Calculated properties

## As2Cu3K3 (R-3m), biaxially strained by +1.5% in the (0001) plane
r2SCAN results
volume per atom: 24.9 Å³ per atom

## N5Nb2Ta3 (Amm2), biaxially strained by +0.5% in the (001) plane
r2SCAN results
volume per atom: 10.9 Å³ per atom

## K2ClBr (R-3m), +1.5% uniaxial strain along [11-20]
vdW-DF-cx results
volume per atom: 33.9 Å³ per atom

## CNNbTa (R3m), biaxially strained by +3% in the (11-20) plane
PET-OMat-S (machine-learned potential) results
volume per atom: 11.7 Å³ per atom

## CdIn2S4 (Aem2)
PET-OMat-S (machine-learned potential) results
volume per atom: 27.1 Å³ per atom
measured: CdIn2S4 (Fd-3m): volume 22.48 Å³/atom (diffraction)

## V3S4 (C2/m), no spin
PBE results
volume per atom: 15.2 Å³ per atom
measured: V3S4 (C2/m): volume 15.62 Å³/atom (diffraction)

## B2 GaRu (Pm-3m)
MACE-MPA-0 (machine-learned potential) results
volume per atom: 14.0 Å³ per atom
measured: volume 13.64 Å³/atom (diffraction)

## PdSi2Ti (Pmc21)
PET-OMat-S (machine-learned potential) results
volume per atom: 15.0 Å³ per atom

## Ge3La2Ni4Zn3 (P6/mmm)
PBEsol results
volume per atom: 16.0 Å³ per atom

## WMoO5 (I4mm)
CHGNet 0.3.0 (machine-learned potential) results
volume per atom: 18.5 Å³ per atom

## GaAl2Sb2As (Imm2)
r2SCAN results
volume per atom: 27.1 Å³ per atom

## CuO2Pb (P4/mmm)
PBEsol results
volume per atom: 13.5 Å³ per atom

## GeC7 (P-43m), +1% biaxial strain in the (001) plane
PBE results
volume per atom: 7.4 Å³ per atom

## GeO8Si3 (Pmmm), uniaxially strained by +0.5% along [100]
PBEsol results
volume per atom: 8.3 Å³ per atom

## SrSnPb2 (P4/mmm), at 0.5 GPa
PBE+D3(BJ) results
volume per atom: 30.1 Å³ per atom

## SiSn (Pm)
GFN1-xTB (tight binding) results
volume per atom: 26.0 Å³ per atom